compound  symmetry  functional  remark  result  expt.
Nb2O5  Pbam, #55  rev-vdW-DF2  -  volume 12.4 Å³ per atom  Nb2O5 (C2/c): volume 11.91 Å³/atom (diffraction)
TbIr2P  Pnma  DFT-r2SCAN  4f levels left out  computed electronic band gap 0.00 eV  -